Calculated properties

HSEsol run on MoSSe in P-6m2, neutral S vacancy, 24-atom cell finished: calculated largest E_g near the Fermi energy = 0.482 eV, calculated energy gap between occupied and unoccupied states = 0.482 eV; vs measured: MoSSe (P3m1): optical gap 1.78 eV (film, 1 layer, 0 K, photoluminescence of the neutral exciton)
HSE run on PbSb2O6-type SrSb2O6 in P-31m, neutral Sb vacancy, 27-atom cell finished: calculated largest E_g near the Fermi energy = 1.400 eV, calculated energy gap between occupied and unoccupied states = 1.214 eV, total spin magnetic moment of the cell = 5 μ_B, maximum spin magnetic moment on a single atom = 0.657 μ_B; vs measured: undoped SrSb2O6 (P-31m): band gap 5.0 eV (powder, optical)